When metamunirite (NaVO₃) is calculated with r2SCAN, the mean atomic volume is 14 Å3/atom. When NaVO3 (Pnma) is measured, the volume is 13.85 Å³/atom (diffraction).
When MgTiSn4 in I4/mcm is calculated with r2SCAN, the mean atomic volume is 24 Å3/atom.